At the r2SCAN+U level, MgMn19O20 (I-4) shows a ρ_calc of 4.38 g/cm³ and a formation energy ΔEcp relative to the most competing phases of 12 meV per atom.
At the BEEF-vdW level, diiron triselenide (Fe2Se3) (Cc) shows an E_form of -0.17 eV per atom.
At the HSE06 level, CsZnAs (Cmcm) shows a calculated bandgap of 1.20 eV.
At the LAK level, LiMgP (P4/nmm) shows a V/N of 18.6 A^3/atom.
According to r2SCAN+D4, zirconium(III) iodide (ZrI3) (Pnnm) has a V/N of 36.0 A^3/atom. In the lab, ZrI3 (P63/mcm) shows a volume of 37.78 Å³/atom (diffraction).
At the r2SCAN level, Li2Ni3RuO8 (R-3) (remark: the magnetic order is undecided) shows a maximum magnetic moment on an individual atom of 1.46 Bohr magnetons, a saturation magnetisation μ_0M_s of 0.17 T and a FM stabilisation energy against the most favourable competing order of -14 meV per magnetic atom.
According to r2SCAN, Ti3Ru3Rh2Ge2 (P4/nmm) has an E_form of -0.77 eV per atom.
At the HSE06 level, Ir3Te2I5 (P-1) shows a calculated direct gap Eg^dir of 1.63 eV.
According to r2SCAN, Y6PoO12 (R-3) has a calculated direct gap Eg^dir of 1.98 eV.
According to r2SCAN+U+rVV10, CoTiCl5 (C2/m) has a calculated direct gap Eg^dir of 1.94 eV.
At the r2SCAN level, FeCoAs (P4/nmm) shows a V/N of 13.6 A^3/atom.
According to r2SCAN+rVV10, BaBeSi2Te6 (P1) has a magnetization M of 0.00 μ_B/atom.
According to r2SCAN+D4, WSeF4 (I4mm) has a magnetization M of 0.00 μ_B/atom.
At the r2SCAN+D4 level, yellow mercury diiodide (Cmc21) shows a lattice energy UL of 77.9 kJ/mol.
At the r2SCANh level, RbNaHfO3 (Cmcm) shows a calculated direct gap Eg^dir of 3.48 eV and a ρ_calc of 5.31 g/cm³.
According to r2SCAN, tetragonal lanthanum oxide chloride has an E_form of -3.52 eV per atom. Experiment gives LaOCl (P4/nmm) a formation enthalpy of -1005 kJ/mol (powder, 298 K, LaCl3 hydrolysis equilibrium with La solution calorimetry).